Calculated properties

MoTa2W6Nb3 (#71) (3 GPa) was studied in r2SCAN, where its density of states within about 0.4 eV of the Fermi level equals 0.562 states/eV per atom.
Ta4CO2N (#123) was studied in PBEsol, where its density of states within about 0.4 eV of the Fermi level equals 0.456 states/eV per atom.
Ni4Zr3Ge4 (#71) ([100], [010] shear strain component = +4.5%) was studied in PBEsol, where its density of states within about 0.4 eV of the Fermi level equals 0.442 states/eV per atom, its energy relative to the unstrained cell equals 11.03 meV/atom and its shear stress equals 5.326 GPa.
Within TM, AuCuTi (#191) is found to have a density of states within about 0.4 eV of the Fermi level of 0.736 states/eV per atom.
Within r2SCAN, LaTa2Fe3 (P4/mmm) (spins ferromagnetic) is found to have a density of states within about 0.4 eV of the Fermi level of 0.796 states/eV per atom, a spin polarisation near the Fermi level of -14.63 % and a largest spin moment on one atom of 1.118 μB.
Zn2SbTi3O8 (R-3m) (-1% biaxial strain in the (10-10) plane) was studied in r²SCAN+SOC, where its density of states within about 0.4 eV of the Fermi level equals 0.359 states/eV per atom.
Sn3Cd4S7 (#44) was studied in SCAN, where its density of states within about 0.4 eV of the Fermi level equals 0.083 states/eV per atom.
Al7Cd2Y3 (#166) was studied in LDA, where its density of states within about 0.4 eV of the Fermi level equals 0.373 states/eV per atom.
Mo2FePt9 (P4/mmm) (on the lattice of Cr2FePt9) was studied in HSE06, where its density of states within about 0.4 eV of the Fermi level equals 0.513 states/eV per atom, its spin polarisation near the Fermi level equals 21.12 % and its largest spin moment on one atom equals 3.881 μB.
Within OFR2, Al6NiTi (#5) (-2.4% uniaxial deformation along [100]) is found to have a density of states within about 0.4 eV of the Fermi level of 0.396 states/eV per atom.
Lu6Se5 (#12) ((001) biaxial strain, ε = -0.8%) was studied in r²SCAN+D3(BJ)-ATM, where its density of states within about 0.4 eV of the Fermi level equals 0.519 states/eV per atom.
TiReSe2Te2 (C2/m) was studied in r²SCAN+D3(BJ), where its density of states within about 0.4 eV of the Fermi level equals 0.372 states/eV per atom.
Within PBEsol, Ru12LaB6 (#166) is found to have a density of states within about 0.4 eV of the Fermi level of 0.736 states/eV per atom.
Within r²SCAN-L, Mn2Ga2S5 (P-3m1) (no spin) is found to have a density of states within about 0.4 eV of the Fermi level of 0.513 states/eV per atom.
Within LDA (VWN), In2AuIr11Sc2 (#139) is found to have a density of states within about 0.4 eV of the Fermi level of 0.934 states/eV per atom.
Within r2SCAN, CGe8Si3 (P3m1) is found to have a density of states within about 0.4 eV of the Fermi level of 0.082 states/eV per atom.
Within HSE06, Fe14AlPb (Cmmm) (on the lattice of Fe14AlGe) is found to have a density of states within about 0.4 eV of the Fermi level of 0.393 states/eV per atom, a spin polarisation near the Fermi level of -45.89 % and a largest spin moment on one atom of 3.058 μB.
Within r2SCAN, Pd3Ba2P3 (#71) is found to have a density of states within about 0.4 eV of the Fermi level of 0.341 states/eV per atom.
ReO3-type FeF3 (#221) (+−+− spin arrangement) was studied in LDA, where its density of states within about 0.4 eV of the Fermi level equals 0.478 states/eV per atom, its largest spin moment on one atom equals 3.557 μB and its energy relative to the parallel start equals -27.27 meV per Fe atom. In experiments on FeF3 (Fd-3m), the ordered moment is 3.32 μB (for Fe, by neutron scattering).
Y3InN2 (P63/mmc) was studied in optPBE-vdW, where its density of states within about 0.4 eV of the Fermi level equals 0.382 states/eV per atom.
MgIr2C6 (Cmmm) was studied in MS1, where its density of states within about 0.4 eV of the Fermi level equals 0.500 states/eV per atom.
ordered ZrSiTe0.5Se0.25S0.25 (#39) was studied in r2SCAN, where its density of states within about 0.4 eV of the Fermi level equals 0.170 states/eV per atom.
Within r2SCAN, Mo3Cr3Si2 (#148) (5 GPa) is found to have a density of states within about 0.4 eV of the Fermi level of 0.576 states/eV per atom.
ordered Ge0.25Sn0.75S1.75Te0.25 (#156) was studied in rev-vdW-DF2, where its density of states within about 0.4 eV of the Fermi level equals 0.219 states/eV per atom.